Simulation summary

Within PBE, ordered Ge0.25Si0.75O2 in Fmm2 is found to have an average electron effective mass of 0.72 m_0.
Within r²SCAN, BiInS3 in R3c is found to have a directional harmonic mean hole mass ⟨1/m_h*⟩⁻¹ of 0.804 m_0.
Co3ZnSi5 in P3m1 (+2.4% biaxial strain in the (0001) plane) was studied in PBE (remark: doubtful), where its D(E) averaged from about 0.2 eV below to about 0.2 eV above E_F equals 0.530 states/eV per atom and its energy difference ΔE with respect to the unstrained lattice equals 10.45 meV per atom.
RuAl2 in I4/mmm was studied in PBEsol (remark: without LO-TO splitting), where its ω_max(Γ) equals 455 cm^-1.
CdHgZn2S4 in P3m1 was studied in HSE06@PBE, where its calculated direct band gap equals 1.811 eV.
ordered Sn0.5Ge0.5 in C2/m (+2.25% biaxial strain in the (001) plane) was studied in optB86b-vdW, where its density of states at the Fermi energy equals 0.544 states/eV per atom, its energy difference ΔE with respect to the unstrained lattice equals 8.002 meV per atom and its direction-averaged in-plane stress σ_ip (positive for tension) equals 2.201 GPa.
ordered Hf0.75Zr0.25N in I4/mmm (+1.2% biaxial strain in the (110) plane) was studied in PBE, where its D(E) averaged from about 0.2 eV below to about 0.2 eV above E_F equals 0.318 states/eV per atom, its energy difference ΔE with respect to the unstrained lattice equals 5.056 meV per atom and its direction-averaged in-plane stress σ_ip (positive for tension) equals 5.828 GPa.
Within SevenNet-l3i5 (machine-learned potential), SnSTe in R3m (remark: doubtful: it includes the strain energy of another functional's geometry) is found to have a heat of formation of -0.03 eV atom⁻¹.
LiVCl4 in I41md was studied in r²SCAN, where its net magnetization equals 0.33 μ_B/atom.
Experimentally, NiCl2 (R-3m) has a volume of 20.31 Å³/atom (diffraction). CdCl2-type nickel chloride in R-3m was studied in PBE+D3(BJ), where its volume per atom equals 19.5 Å^3/atom.
Within PBEsol, Ni2GaAs in Pmc2_1 (+1% biaxial strain in the (001) plane) is found to have a volume per atom of 13.3 Å^3/atom.
Mo3Zr2N5 in R-3m was studied in SCAN, where its heat of formation equals -0.89 eV atom⁻¹.
Within PBE, Ga2Sb3P3As2 in Imm2 (remark: doubtful) is found to have a D(E) averaged from about 0.2 eV below to about 0.2 eV above E_F of 0.094 states/eV per atom.
Within LDA, AlNO4 in I-4 is found to have a B_0 of 57 GPa.
When unstrained SrTiO3 (cubic perovskite, Pm-3m) is measured, the highest zone-centre phonon is 546 cm⁻¹ (earlier experimental reports). strontium titanate in P4mm (on the lattice of BaTiO3) was studied in RPBE+U (remark: without LO-TO splitting), where its ω_max(Γ) equals 632 cm^-1.
Hf2Zr2C3N in R-3m (+1.6% biaxial strain in the (10-10) plane) was studied in PET-OMat-S (machine-learned potential), where its volume per atom equals 12.9 Å^3/atom.
BaBe3O4 in P-62c was studied in PBE, where its frequency of the lowest Γ-point optical mode (negative values denote imaginary frequencies) equals 88.15 cm^-1, its mean high-frequency relative permittivity equals 3.349, its long-wavelength refractive index n_∞ averaged over polarisation directions equals 1.830 and its n_e − n_o equals 0.022.
InGaAlP3 in P3m1 (started as P3m1 (form 1)) was studied in PBE, where its heat of formation equals -0.40 eV atom⁻¹.
Within PBEsol, ordered In0.5Al0.5S0.75Se0.25 in Pm is found to have a volume per atom of 22.2 Å^3/atom.
ordered ScGa0.5Al0.5O3 in R3 was studied in SevenNet-l3i5 (machine-learned potential), where its heat of formation equals -2.91 eV atom⁻¹.
Within PBE, RbAgO in I4/mmm (remark: doubtful) is found to have a directional harmonic mean hole mass ⟨1/m_h*⟩⁻¹ of 3.697 m_0.
MnMo3P4 in P-6m2 was studied in MACE-MPA-0 (machine-learned potential), where its volume per atom equals 13.7 Å^3/atom.
Ba2SbTaO6 in Fm-3m (at 2.5 GPa) was studied in LDA, where its volume per atom equals 14.6 Å^3/atom.
CuAu-I ordered In0.5Ga0.5As in P-4m2 (at 1.5 GPa) was studied in LDA, where its frequency of the lowest Γ-point optical mode (negative values denote imaginary frequencies) equals 52.24 cm^-1.